Calculations on WAu3 (space group Pmmn) with r²SCAN yield a lattice parameter a of 4.661 Å, a b-axis length of 6.006 Å, a lattice constant c of 4.828 Å, a volumetric mass density of 19.04 g cm⁻³, an average nearest-neighbor distance ⟨d_NN⟩ of 2.768 Å and a shortest W–neighbor distance in the first coordination shell of 2.790 Å. With r²SCAN+D3(BJ), we obtain for triclinic ordered Cd0.375Hg0.625O (space group P1) (at a pressure of 8 GPa) a lattice parameter a of 5.935 Å, a b-axis length of 5.963 Å, a lattice constant c of 6.630 Å, a volumetric mass density of 11.22 g cm⁻³, an average nearest-neighbor distance ⟨d_NN⟩ of 2.124 Å and a shortest Cd–neighbor distance in the first coordination shell of 2.256 Å. Calculations on RuRhNi2Cu8 (space group I4/mmm) with r²SCAN yield a lattice parameter a of 3.641 Å, a lattice constant c of 21.33 Å, a volumetric mass density of 9.748 g cm⁻³ and an average nearest-neighbor distance ⟨d_NN⟩ of 2.502 Å. Calculations on rhombohedral SbAlO3 (space group R3m) with HSE yield a lattice parameter a of 5.383 Å, a lattice constant c of 6.785 Å, a volumetric mass density of 5.756 g cm⁻³ and an average nearest-neighbor distance ⟨d_NN⟩ of 1.886 Å. With r²SCAN, we obtain for orthorhombic MoCoNi2Si5 (space group Imm2) a lattice parameter a of 3.789 Å, a b-axis length of 3.791 Å, a lattice constant c of 16.67 Å, a volumetric mass density of 5.723 g cm⁻³ and an average nearest-neighbor distance ⟨d_NN⟩ of 2.314 Å. Calculations on monoclinic Pt2NiAgCo8 (space group P2/m) with GGA-PBEsol yield a lattice parameter a of 5.153 Å, a b-axis length of 3.562 Å, a lattice constant c of 8.149 Å, a volumetric mass density of 12.01 g cm⁻³, an average nearest-neighbor distance ⟨d_NN⟩ of 2.457 Å and a lattice angle β of the conventional cell of 108.1 degrees. With HSE06+D3, we obtain for orthorhombic C13H16Ru (space group P212121) (at a pressure of 8 GPa) a lattice parameter a of 7.114 Å, a b-axis length of 9.985 Å, a lattice constant c of 11.19 Å, a volumetric mass density of 2.285 g cm⁻³, an average nearest-neighbor distance ⟨d_NN⟩ of 1.125 Å and a shortest C–neighbor distance in the first coordination shell of 1.069 Å. In experiments on C13H16Ru (P212121), a = 7.83, b = 11.043, c = 12.354 Å (150 K, diffraction, on the paper's own axes). Calculations on monoclinic W3MoSe4Te4 (space group Cm) (+1% strain applied along the [100] axis) with r²SCAN+D3(BJ) yield a lattice parameter a of 28.57 Å, a b-axis length of 3.415 Å, a lattice constant c of 5.903 Å, a volumetric mass density of 8.694 g cm⁻³, an average nearest-neighbor distance ⟨d_NN⟩ of 2.593 Å and a shortest Mo–neighbor distance in the first coordination shell of 2.538 Å. Calculations on oP10-iron tetraboride (+3% strain applied along the [010] axis) with r²SCAN yield a lattice parameter a of 4.481 Å, a b-axis length of 5.411 Å, a lattice constant c of 2.978 Å, a volumetric mass density of 4.557 g cm⁻³, an average nearest-neighbor distance ⟨d_NN⟩ of 1.781 Å and a shortest Fe–neighbor distance in the first coordination shell of 2.007 Å. When FeB4 (orthorhombic Pnnm) is measured, a = 4.579, b = 5.298, c = 2.999 Å (single crystal X-ray diffraction, on the paper's own axes). Calculations on trigonal NbZrSTe3 (space group P3m1) with r²SCAN+rVV10 yield a lattice parameter a of 3.741 Å, a lattice constant c of 13.23 Å, a volumetric mass density of 6.202 g cm⁻³ and an average nearest-neighbor distance ⟨d_NN⟩ of 2.748 Å. Calculations on NaSn2As2 (space group R-3m) (-0.75% uniaxial strain along [1-100]) with GGA-PBEsol yield a lattice parameter a of 3.984 Å, a lattice constant c of 27.56 Å, a volumetric mass density of 5.366 g cm⁻³, an average nearest-neighbor distance ⟨d_NN⟩ of 2.757 Å, a shortest Sn–neighbor distance in the first coordination shell of 2.679 Å and a distance from tin to the furthest atom in its first coordination sphere of 2.685 Å. As measured, unstrained NaSn2As2 (rhombohedral layered Zintl phase, R-3m) has a = 4, c = 27.562 Å (hexagonal setting, powder XRD). Calculations on rhombohedral Cd3Hg2SSe4 (space group R3m) with r²SCAN yield a lattice parameter a of 4.321 Å, a lattice constant c of 52.88 Å, a volumetric mass density of 6.330 g cm⁻³, an average nearest-neighbor distance ⟨d_NN⟩ of 2.632 Å, a shortest Se–neighbor distance in the first coordination shell of 2.650 Å and a distance from selenium to the furthest atom in its first coordination sphere of 2.677 Å. Calculations on CrPd5P (space group P4/mmm) with GGA-PBEsol yield a lattice parameter a of 3.872 Å, a lattice constant c of 6.755 Å, a volumetric mass density of 10.09 g cm⁻³ and an average nearest-neighbor distance ⟨d_NN⟩ of 2.491 Å. With r²SCAN, we obtain for orthorhombic Ti5Nb (space group Amm2) (-1% strain applied along the [001] axis) a lattice parameter a of 4.422 Å, a b-axis length of 3.286 Å, a lattice constant c of 14.34 Å, a volumetric mass density of 5.297 g cm⁻³, an average nearest-neighbor distance ⟨d_NN⟩ of 2.799 Å and a shortest Nb–neighbor distance in the first coordination shell of 2.791 Å. Calculations on tetragonal Pb6Cd2TeSSe6 (space group I4mm) with r²SCAN yield a lattice parameter a of 6.138 Å, a lattice constant c of 24.11 Å, a volumetric mass density of 7.684 g cm⁻³ and an average nearest-neighbor distance ⟨d_NN⟩ of 2.906 Å. Calculations on InGeP (space group P63mc) with r²SCAN yield a lattice parameter a of 3.667 Å, a volumetric mass density of 5.434 g cm⁻³ and an average nearest-neighbor distance ⟨d_NN⟩ of 2.625 Å. Calculations on Ba3FeSn2O9 (space group P-3m1) (+1.6% uniaxial strain along [11-20]) with r²SCAN yield a lattice parameter a of 5.762 Å, a lattice constant c of 7.048 Å, a volumetric mass density of 6.887 g cm⁻³, an average nearest-neighbor distance ⟨d_NN⟩ of 2.175 Å, a shortest Fe–neighbor distance in the first coordination shell of 1.932 Å and a distance from iron to the furthest atom in its first coordination sphere of 2.006 Å. With HSE, we obtain for Pb2Zn3S5 (space group R3m) (at 1.5 GPa) a lattice parameter a of 3.885 Å, a lattice constant c of 55.94 Å, a volumetric mass density of 5.252 g cm⁻³, an average nearest-neighbor distance ⟨d_NN⟩ of 2.427 Å, a shortest Zn–neighbor distance in the first coordination shell of 2.320 Å and a distance from zinc to the furthest atom in its first coordination sphere of 2.456 Å. With rev-vdW-DF2, we obtain for monoclinic NbPtS2Te2 (space group P2/m) a lattice parameter a of 5.832 Å, a b-axis length of 3.431 Å, a lattice constant c of 6.885 Å, a volumetric mass density of 7.590 g cm⁻³, an average nearest-neighbor distance ⟨d_NN⟩ of 2.561 Å and a lattice angle β of the conventional cell of 105.3 degrees. Calculations on InSb (space group Pmna) (+1.5% uniaxial strain along [001]) with r²SCAN yield a lattice parameter a of 5.780 Å, a b-axis length of 24.53 Å, a lattice constant c of 3.206 Å, a volumetric mass density of 6.914 g cm⁻³, an average nearest-neighbor distance ⟨d_NN⟩ of 3.021 Å and a shortest Sb–neighbor distance in the first coordination shell of 3.016 Å. When unstrained InSb (zinc blende, F-43m) is measured, the density is 5.789 g/cm³. With GGA-PBEsol, we obtain for ScFeC2 (space group Amm2) a lattice parameter a of 3.190 Å, a b-axis length of 4.460 Å, a lattice constant c of 5.776 Å, a volumetric mass density of 5.045 g cm⁻³, an average nearest-neighbor distance ⟨d_NN⟩ of 1.774 Å and a shortest Sc–neighbor distance in the first coordination shell of 2.434 Å. With HSE, we obtain for tetragonal RbCuMnTe2 (space group I-4m2) (-1.2% strain applied along the [001] axis) a lattice parameter a of 4.423 Å, a lattice constant c of 15.24 Å, a volumetric mass density of 5.112 g cm⁻³, an average nearest-neighbor distance ⟨d_NN⟩ of 2.957 Å, a shortest Mn–neighbor distance in the first coordination shell of 2.742 Å and a distance from manganese to the furthest atom in its first coordination sphere of 3.128 Å. With r²SCAN, we obtain for tetragonal CdHgOTe (space group P-4) (-1.5% (001) biaxial strain) a lattice parameter a of 5.754 Å, a lattice constant c of 11.80 Å, a volumetric mass density of 7.764 g cm⁻³, an average nearest-neighbor distance ⟨d_NN⟩ of 2.389 Å, a shortest Cd–neighbor distance in the first coordination shell of 2.202 Å and a distance from cadmium to the furthest atom in its first coordination sphere of 2.227 Å. With GGA-PBEsol, we obtain for trigonal Li2SrSe2 (space group P-3m1) a lattice parameter a of 4.289 Å, a lattice constant c of 7.084 Å, a volumetric mass density of 3.817 g cm⁻³ and an average nearest-neighbor distance ⟨d_NN⟩ of 2.672 Å. Calculations on tetragonal BaMoS4 (space group I41/a) with HSE yield a lattice parameter a of 6.457 Å, a lattice constant c of 16.48 Å, a volumetric mass density of 3.495 g cm⁻³, an average nearest-neighbor distance ⟨d_NN⟩ of 2.352 Å, a shortest S–neighbor distance in the first coordination shell of 2.174 Å and a distance from sulfur to the furthest atom in its first coordination sphere of 2.174 Å. With r²SCAN+D3(BJ), we obtain for C8H8I4 (space group P21/c) (+3% uniaxial strain along [010]) a lattice parameter a of 6.803 Å, a b-axis length of 13.53 Å, a lattice constant c of 8.497 Å, a volumetric mass density of 3.273 g cm⁻³, an average nearest-neighbor distance ⟨d_NN⟩ of 1.345 Å and a shortest I–neighbor distance in the first coordination shell of 2.107 Å. With r²SCAN+D3(BJ), we obtain for C5H7N11O6 (space group P-1) (at 1 GPa) a lattice parameter a of 6.572 Å, a b-axis length of 7.072 Å, a lattice constant c of 11.79 Å, a volumetric mass density of 1.969 g cm⁻³, an average nearest-neighbor distance ⟨d_NN⟩ of 1.173 Å and a shortest O–neighbor distance in the first coordination shell of 1.220 Å. In experiments on C5H7N11O6 (P-1), a = 6.843, b = 7.191, c = 12.012 Å (single crystal, 150 K, single-crystal X-ray diffraction, on the paper's own axes). Calculations on rhombohedral SrBi2SnO6 (space group R3) with HSE yield a lattice parameter a of 6.000 Å, a lattice constant c of 15.24 Å, a volumetric mass density of 7.553 g cm⁻³, an average nearest-neighbor distance ⟨d_NN⟩ of 2.157 Å, a shortest Bi–neighbor distance in the first coordination shell of 2.203 Å and a distance from bismuth to the furthest atom in its first coordination sphere of 2.675 Å. Calculations on ZrTiTe4 (space group P2/m) (-2.4% biaxial strain in the (100) plane) with r²SCAN+D3(BJ) yield a lattice parameter a of 6.711 Å, a b-axis length of 3.794 Å, a lattice constant c of 6.576 Å, a volumetric mass density of 6.442 g cm⁻³, an average nearest-neighbor distance ⟨d_NN⟩ of 2.791 Å and a shortest Zr–neighbor distance in the first coordination shell of 2.851 Å. As measured, ZrTiTe4 (P2/m) has c = 6.55 Å (X-ray diffraction, on the paper's own axes). With r²SCAN+rVV10, we obtain for monoclinic C6H8Cl2N2Pd (space group P2/c) (-1% (010) biaxial strain) a lattice parameter a of 6.862 Å, a b-axis length of 10.38 Å, a lattice constant c of 6.502 Å, a volumetric mass density of 2.280 g cm⁻³, an average nearest-neighbor distance ⟨d_NN⟩ of 1.273 Å and a shortest N–neighbor distance in the first coordination shell of 1.025 Å. In the lab, C6H8Cl2N2Pd (P2/c) shows a = 7.073, b = 10.408, c = 6.702 Å (single crystal, 296 K, single-crystal X-ray diffraction, on the paper's own axes). With r²SCAN, we obtain for rhombohedral PdCu (space group R-3m) (at a pressure of 6 GPa) a lattice parameter a of 2.679 Å, a lattice constant c of 12.54 Å, a volumetric mass density of 10.86 g cm⁻³, an average nearest-neighbor distance ⟨d_NN⟩ of 2.600 Å, a shortest Pd–neighbor distance in the first coordination shell of 2.600 Å and a distance from palladium to the furthest atom in its first coordination sphere of 2.679 Å. With GGA-PBEsol, we obtain for tetragonal NbVF6 (space group I4/mmm) a lattice parameter a of 5.647 Å, a lattice constant c of 7.928 Å, a volumetric mass density of 3.387 g cm⁻³, an average nearest-neighbor distance ⟨d_NN⟩ of 1.988 Å, a shortest Nb–neighbor distance in the first coordination shell of 1.977 Å and a distance from niobium to the furthest atom in its first coordination sphere of 1.996 Å.